Simulation summary

Crystal & Space group & System & Functional & Remark & Result & experiment \\
\hline
cesium silver chloride CsAgCl3 & #139 & - & DFT (r2SCAN) & - & a 7.248 Å; c 10.63 Å & a = 7.222, c = 10.824 Å (diffraction) \\
Pb4Cd3S5Te2 & #1 & - & DFT (PBEsol) & - & a 4.149 Å; unit cell dimension b 9.275 Å; c 10.10 Å & - \\
IrSF & #160 & Se incorporated on the S sublattice (Se_S), 1 in 16 & r2SCAN+D3(BJ) & - & a 3.349 Å; c 14.73 Å; avg. dopant–NN distance (3 neighbors) 2.352 Å; change in cell volume per atom 0.632 % & - \\
Ti3WCu2 & P4/mmm & Pd substituting for Cu, 6.25% Pd & DFT (r2SCAN) & - & a 3.146 Å; c 9.076 Å; avg. dopant–NN distance (14 neighbors) 2.894 Å; change in cell volume per atom 0.482 % & - \\
zirconium silver sulfide Zr2AgS4 & #227 & Se incorporated on the S sublattice (Se_S), 1 in 32 & DFT (r2SCAN) & - & a 10.74 Å; avg. dopant–NN distance (4 neighbors) 2.677 Å; change in cell volume per atom 0.441 % & - \\
HfSn3S7Se & Cm & As substituting for S (site 5 of 7), 1 in 14 & r2SCAN+D3(BJ) & - & a 24.45 Å; unit cell dimension b 3.678 Å; c 6.474 Å; avg. dopant–NN distance (3 neighbors) 2.737 Å; change in cell volume per atom -0.086 % & - \\
Sc5SiTe4 & #87 & Ni incorporated on the Si sublattice (Ni_Si), 1 in 4 & DFT (r2SCAN) & - & a 9.242 Å; c 5.786 Å; avg. dopant–NN distance (6 neighbors) 2.508 Å; change in cell volume per atom 0.197 % & - \\
intermetallic Au3Ag2In3 & #12 & - & DFT (r2SCAN) & - & a 9.285 Å; unit cell dimension b 3.734 Å; c 9.377 Å & - \\
intermetallic NiCu2Al3 & #123 & Co incorporated on the Cu sublattice (Co_Cu), 1 in 8 & DFT (r2SCAN) & - & a 2.894 Å; c 8.843 Å; avg. dopant–NN distance (8 neighbors) 2.495 Å; change in cell volume per atom -1.051 % & - \\
intermetallic YNi4Zn8 & #12 & Pt incorporated on the Ni sublattice (Pt_Ni), 1 in 8 & DFT (r2SCAN) & - & a 9.892 Å; unit cell dimension b 8.505 Å; c 5.037 Å; avg. dopant–NN distance (10 neighbors) 2.603 Å; change in cell volume per atom 2.004 % & - \\
3R-niobium diselenide & - & Ta incorporated on the Nb sublattice (Ta_Nb), 25% Ta & r2SCAN+D3(BJ) & - & a 3.462 Å; c 19.17 Å; avg. dopant–NN distance (6 neighbors) 2.584 Å; change in cell volume per atom 0.330 % & - \\
LaCoPoO6 & #149 & - & DFT (r2SCAN) & - & a 5.191 Å; c 5.251 Å & - \\
Ti6Ge2Si & #157 & Sb incorporated on the Si sublattice (Sb_Si), 1 in 6 & DFT (r2SCAN) & - & a 6.906 Å; c 3.538 Å; avg. dopant–NN distance (9 neighbors) 2.690 Å; change in cell volume per atom 1.181 % & - \\
tin molybdenum oxide SnMoO4 & #109 & W incorporated on the Mo sublattice (W_Mo), 1 in 4 & DFT (r2SCAN) & not the ground state & a 6.642 Å; c 6.426 Å; avg. dopant–NN distance (6 neighbors) 1.988 Å; change in cell volume per atom 0.311 % & - \\
orthorhombic copper germanium selenide & #44 & Pt incorporated on the Ge sublattice (Pt_Ge), 1 in 5 & DFT (r2SCAN) & - & a 3.985 Å; unit cell dimension b 11.67 Å; c 5.528 Å; avg. dopant–NN distance (4 neighbors) 2.438 Å; change in cell volume per atom -0.679 % & - \\
strontium palladium nickel arsenide Sr2PdNiAs4 & #6 & - & DFT (PBEsol) & - & a 4.431 Å; unit cell dimension b 4.441 Å; c 8.612 Å & - \\